Task: estimate the optB88-vdW result for intermetallic LiAg2 [P-3m1, trigonal].
Answer: minimum optical phonon frequency ω_min at the Γ point (imaginary modes negative) 48.61 cm-1

Task: estimate the LDA result for TaTiS2Se2 [C2/m] (+1.5% biaxial strain in the (100) plane, other dimensions held).
Answer: calculated E_gap 0.00 eV

In the lab, unstrained SiC (8-layer polytype, P63mc) shows a volume of 10.34 Å³/atom (diffraction).
Q: What does PBEsol give for 8H-carborundum [P63mc, hexagonal] (biaxially strained by -0.8% in the (10-10) plane)?
A: The mean atomic volume is 10.2 Å³ per atom.

Task: estimate the PBEsol result for tetragonal YOCl [P4/nmm].
Answer: static dielectric constant ε_0 16.8

Q: What does AM05 give for barium strontium titanium oxide (BaSr2Ti3O9) [P-3m1, trigonal]?
A: The mean atomic volume is 12.1 Å³ per atom.

Q: What does PBE+D3(BJ) give for TiPBr [P3m1, trigonal] (biaxially strained by -1.5% in the (0001) plane) (remark: doubtful)?
A: The static dielectric constant ε_0 is 29.4.

Q: What does r2SCAN give for ZrSi3O8 [P-4m2, tetragonal]?
A: The mass per unit volume is 2.118 g/cm^3, the average nearest-neighbour interatomic distance is 1.638 Å, the a-axis lattice constant is 5.455 Å, the cell parameter along the c axis is 7.994 Å and the mean Zr-site bond distance (CN = 4) is 1.932 Å.

Task: estimate the PBE result for Ti4Ru5Ni [P4/mmm] (remark: doubtful).
Answer: highest spin moment of any atom 0.631 μB

Q: What does MS2 give for intermetallic NiAg [R-3m, rhombohedral] (remark: doubtful: it includes the strain energy of another functional's geometry)?
A: The ΔE_f is 0.27 eV per atom.

Q: What does PBE give for Sc4GaN5 [R-3m] (on the lattice of Sc4InN5)?
A: The average nearest-neighbour interatomic distance is 2.273 Å and the mean Ga-site bond distance (CN = 6) is 2.235 Å.

Task: estimate the PBE result for LiAgO [R3m].
Answer: mass per unit volume 5.891 g/cm^3, average nearest-neighbour interatomic distance 2.109 Å, a-axis lattice constant 3.227 Å and cell parameter along the c axis 49.07 Å

Q: What does MACE-MPA-0 (machine-learned potential) give for ordered Na0.5Li0.5NiO2 [P2/m, monoclinic]?
A: The VRH shear modulus G is 66.26 GPa, the VRH Young's modulus is 165.0 GPa, the Poisson's ratio (Hill) is 0.245, the v_L (polycrystal) is 6.436 km/s, the polycrystalline transverse sound velocity is 3.740 km/s and the elastic Debye temperature θ_D is 588.4 K.

As measured, ZrS2 (P-3m1) has a bulk modulus of 32.7 GPa (powder, synchrotron XRD without pressure medium).
Task: estimate the vdW-DF-cx result for ZrS2 (zirconium disulphide) [P-3m1, trigonal].
Answer: incompressibility 41 GPa

Task: estimate the rev-vdW-DF2 result for VPtSe2Te2 [P2/m, monoclinic] (using the WPtSe2Te2 cell parameters).
Answer: average nearest-neighbour interatomic distance 2.599 Å and mean V-site bond distance (CN = 6) 2.604 Å

Task: estimate the MEAM (force field) result for intermetallic MnCo3 [Pmmm, orthorhombic] (remark: without LO-TO splitting).
Answer: top zone-centre optical mode 246 cm-1

Task: estimate the PET-OMat-S (machine-learned potential) result for copper indium antimonide (Cu2InSb) [P4/mmm, tetragonal] (remark: without LO-TO splitting).
Answer: top zone-centre optical mode 133 cm-1

Task: estimate the AM05 result for Ca2Y2CSb2 [P-6m2, hexagonal] (using the Ca2Y2CAs2 cell parameters) (remark: doubtful).
Answer: DOS near E_F (about ±0.2 eV) 0.125 states/eV per atom

Task: estimate the PBEsol result for hafnium zirconium oxide (Hf2ZrO6) [Immm, orthorhombic].
Answer: ΔE_f -3.49 eV per atom

Task: estimate the r2SCAN result for TiHfCN [P4/mmm, tetragonal].
Answer: incompressibility 262 GPa

Q: What does WC give for FePtPd2 [Fm-3m]?
A: The magnetization M is 0.96 μB per atom.

Task: estimate the LDA result for Ag3BO3 (silver(I) orthoborate) [R32, rhombohedral] (uniaxially strained by -2.4% along [0001]).
Answer: calculated E_gap 0.00 eV

Q: What does SevenNet-0+D3(BJ) (machine-learned potential) give for hafnium platinum sulfide (HfPtS4) [P2/m, monoclinic]?
A: The minimum optical phonon frequency ω_min at the Γ point (imaginary modes negative) is 42.49 cm-1.

Q: What does PBE+U give for iron nickel oxide (Fe3NiO6) [Pc, monoclinic]?
A: The a-axis lattice constant is 5.446 Å, the cell length b is 5.033 Å, the cell parameter along the c axis is 7.569 Å and the conventional-cell β is 96.00 deg.

Task: estimate the Stillinger-Weber (force field) result for Zn6S5Te [P3m1, trigonal] (remark: without LO-TO splitting).
Answer: top zone-centre optical mode 455 cm-1